Calculated properties

NbP in I41md, +1.6% uniaxial strain along [110] | GGA-PBEsol | volume: 15.7 Å³ per atom
ordered In0.25Ga0.75S in P3m1 | PBE+D3(BJ) | hole mass (harmonic mean over directions): 0.353 m_e | shear modulus (Hill average): 20.23 GPa | Young's modulus (Hill average): 50.53 GPa | elastic constant C11: 99.46 GPa | elastic constant C12: 29.25 GPa
Cu2AuIn2 in P3m1, -2% biaxial strain in the (10-10) plane | LDA | calculated band gap: 0.00 eV
CaZn2Ge2 in P4/nmm | GGA-PBEsol | volume: 18.8 Å³ per atom [expt.: CaZn2Ge2 (I4/mmm): volume 19.23 Å³/atom (diffraction)]
HfSnO4 in Pmc21 | GGA-PBEsol (remark: doubtful) | lattice constant b: 9.511 Å | lattice constant c: 5.999 Å
Li2PdH4 in I4/mmm | GGA-PBEsol | mean electron mass: 0.33 electron masses
Pb2HfTiO6 in I4/m | GGA-PBEsol | energy of formation: -2.53 eV per atom
AlTaO4 in I-4m2 | LDA | density: 6.688 g/cm³ | mean distance to the nearest neighbour: 1.919 Å | lattice constant a: 3.784 Å | lattice constant c: 9.433 Å | mean distance from the Al site to its 6 nearest neighbours: 1.920 Å [expt.: AlTaO4 (alumotantite, Pbcn): density 7.47 g/cm³]
SnCSi2O8 in P3m1 | GGA-PBEsol | lattice constant a: 5.279 Å | lattice constant c: 8.689 Å | density: 2.493 g/cm³ | mean distance to the nearest neighbour: 1.533 Å
Li7Au2N3 in R-3m | HSE | calculated smallest direct gap: 1.562 eV
Zr4WSi5 in R-3m | GGA-PBE (remark: doubtful) | density of states within about 0.2 eV of the Fermi level: 0.358 states/eV per atom
Mg5S2SeTe2 in I-4m2 | GGA-PBE | bulk modulus: 44 GPa